1. CCrNZr in P4/mmm, #123: WC (remark: not the ground state) net spin moment 0.63 Bohr magnetons per atom
2. MgTaNbO6 in P42nm, +1.5% biaxial strain in the (001) plane: HSE06@PBE computed minimum direct band gap 4.367 eV
3. AlB₃N₂P₂ in Pmm2, #25: PET-OMAD-S (machine-learned potential) (remark: doubtful: it includes the strain energy of another functional's geometry) formation enthalpy -0.21 eV atom⁻¹
4. bismuth oxysulphide in I4/mmm, #139, in the unit cell of Bi₂O₂Se: PET-MAD-S 1.6 (machine-learned potential) elastic stiffness c11 152.0 GPa, elastic stiffness c12 54.56 GPa, elastic stiffness c13 28.62 GPa, elastic stiffness c33 116.3 GPa, elastic stiffness c44 -18.57 GPa
5. potassium tetrathioantimonate in Cmc2₁, #36: DFT (LDA) hole eff. mass (directional harmonic avg.) 1.646 m0
6. VWS2Se2, sheet: DFT-PBE density of states within about 0.2 eV of the Fermi energy 0.575 states/eV per atom
7. titanium(IV) oxide in P4₂/nmc, #137, in the unit cell of HfO₂: GW (G₀W₀@LDA) computed minimum direct band gap 3.254 eV [measured: unstrained TiO2 (anatase, I41/amd): smallest direct gap 3.98 eV (experiment quoted from earlier work)]
8. AsB₆N₅ in R32, #155, under 1.5 GPa: GFN1-xTB (tight binding) hole eff. mass (directional harmonic avg.) 0.664 m0
9. platinum disulphide in P3̄m1, #164: GFN1-xTB (tight binding) cell volume per atom 16.1 Å³ per atom [measured: volume 18.26 Å³/atom (diffraction)]
10. N₈Si₅Sn in R3̄m, #166: PET-OMat-S (machine-learned potential) lowest zone-center optical phonon frequency (negative if imaginary) 176.5 1/cm
11. AlAs₄Ga₃ in Cm, #8, ε_[001] = +1.5%, uniaxial: DFT-PBE conduction-band effective mass 0.04 m0
12. MnO₆Pb₂Ti in P4/mmm, #123: DFT (LDA) ρ 9.017 g/cm^3, mean nearest-neighbour distance 2.051 Å, unit cell dimension a 3.849 Å, c lattice constant 7.624 Å, average Pb-site bond length (12 nearest neighbors) 2.713 Å
13. face-centered cubic metallic silver, ε_[001] = +1%, uniaxial: DFT-PBEsol density of states within about 0.2 eV of the Fermi energy 0.262 states/eV per atom, average Fermi velocity 14.21 10⁵ m/s, strain energy per atom -0.098 meV per atom, uniaxial stress σ (positive in tension) 0.279 GPa
14. germanium disulphide, 2D slab: SCAN E_vac − E_CBM 4.11 eV
15. BInSb₂ in P3m1, #156: PET-OMAD-S (machine-learned potential) lowest zone-center optical phonon frequency (negative if imaginary) 37.90 1/cm
16. Fe3Ni2 in C2/m, -1.5% uniaxial strain along [001]: MEAM (force field) strain energy per atom 2.368 meV per atom, uniaxial stress σ (positive in tension) -4.386 GPa
17. rock-salt yttrium monoantimonide in Fm3̄m, #225: DFT-PBEsol bulk elastic modulus 65 GPa [measured: bulk modulus 58 GPa]
18. Ti2PtPdSi4 in Pm: MACE-MPA-0 (machine-learned potential) (remark: doubtful: it relaxed to a cell whose proportions differ from the given one's by over 8%) bulk elastic modulus 110 GPa
19. C₇Si₆Ti in R3m, #160, -0.75% (0001) biaxial strain: DFT-PBE computed minimum direct band gap 1.415 eV
20. TlVGe2O6 in C2/c: PBE+U maximum local spin moment 1.890 Bohr magnetons
21. TaV in Cmmm, #65: DFT-PBE formation enthalpy 0.08 eV atom⁻¹
22. ScAlN2 in R-3m, +2% uniaxial strain along [11-20]: DFT-PBEsol computed minimum direct band gap 2.488 eV
23. hafnium monosilicide in Cmmm, #65: rSCAN density of states within about 0.2 eV of the Fermi energy 0.389 states/eV per atom
24. Ba2HfCrO6 in P4/mmm: SevenNet-l3i5 (machine-learned potential) bulk elastic modulus 154 GPa